hexagonal HfWN₂ (space group No. 187), -1.2% uniaxial strain along [0001] by CHGNet 0.3.0 (machine-learned potential) → volume 11.0 Å³ per atom
cubic RuTi₂ (space group No. 225) by MACE-MPA-0 (machine-learned potential) → volume 17.9 Å³ per atom
AlScGaN3 (space group I4mm) by DFT (PBEsol) → volume 9.8 Å³ per atom
tetragonal In₂GaPSb₂ (space group No. 119), +2% uniaxial strain along [001] by optB86b-vdW → volume 30.3 Å³ per atom
rock-salt LiH by PET-OMat-S (machine-learned potential) → volume 8.0 Å³ per atom [observed: volume = 8.45 Å³/atom (diffraction)]
tetragonal In₅AlN₆ (space group No. 115), +2.25% biaxial strain in the (001) plane by GFN1-xTB (tight binding) → volume 16.7 Å³ per atom
monoclinic Ga₅Al₃As₂Sb₆ (space group No. 6), +1.6% uniaxial strain along [010] by PET-OMat-S+D3(BJ) (machine-learned potential) → volume 27.6 Å³ per atom
tetragonal TaSbSe₅ (space group No. 107) by DFT (PBE) → volume 47.0 Å³ per atom
trigonal TiNbAlC (space group No. 164), -1.5% biaxial strain in the (0001) plane by PET-MAD-S 1.6 (machine-learned potential) → volume 13.9 Å³ per atom
RbC8 (space group Fddd) by DFT (PBE) → volume 13.7 Å³ per atom
trigonal CaSnPbCl₆ (space group No. 149), +2.4% biaxial strain in the (0001) plane by DFT (PBEsol) → volume 29.3 Å³ per atom
In5P3As2 (space group R3m), +1% uniaxial strain along [0001] by SevenNet-0 (machine-learned potential) → volume 27.7 Å³ per atom